We ran DFT (LDA) on BP (P-6m2, No. 187) and found that its ΔH<sub>f</sub> is 0.01 eV/atom. In experiments on BP (F-43m), the formation enthalpy is -0.5984 eV/atom (298 K, fluorine combustion calorimetry).

When Pt<sub>4</sub>SiGe<sub>3</sub> (Pm, No. 6) is calculated with PET-OMat-S (machine-learned potential), the ΔH<sub>f</sub> is -0.35 eV/atom.

When InAlPCl (R3m, No. 160) is calculated with r²SCAN+D3(BJ) (remark: doubtful: it includes the strain energy of another functional's geometry), the ΔH<sub>f</sub> is -0.64 eV/atom.

When FeCo<sub>2</sub>Pt (Fm-3m, No. 225) is calculated with DFT (LDA), the ΔH<sub>f</sub> is 0.10 eV/atom.

When Co2OS (R3m) is calculated with DFT-PBEsol (remark: doubtful: it includes the strain energy of another functional's geometry), the ΔH<sub>f</sub> is -0.29 eV/atom.

We ran PET-OMAD-S (machine-learned potential) on Pt<sub>6</sub>GeSb (I4mm, No. 107) and found that its ΔH<sub>f</sub> is -0.21 eV/atom.

We ran DFT (LDA) on Pd3As (I-4) and found that its ΔH<sub>f</sub> is -0.37 eV/atom.

We ran DFT (LDA) on Sn<sub>3</sub>Si<sub>5</sub> (P-43m, No. 215) and found that its ΔH<sub>f</sub> is 0.14 eV/atom.

We ran PBE+D3(BJ) on trigonal S3SeVW (P3m1, No. 156) and found that its ΔH<sub>f</sub> is -0.90 eV/atom.

When NbWMo<sub>3</sub> (Fmm2, No. 42) is calculated with MACE-MPA-0 (machine-learned potential), the ΔH<sub>f</sub> is -0.05 eV/atom.

When orthorhombic Ba2GeHgO5 (Pmm2, No. 25) is calculated with DFT-r2SCAN, the ΔH<sub>f</sub> is -1.88 eV/atom.

We ran DFT-r2SCAN on HgRuPBi (R3m) (remark: doubtful: it includes the strain energy of another functional's geometry) and found that its ΔH<sub>f</sub> is 0.10 eV/atom.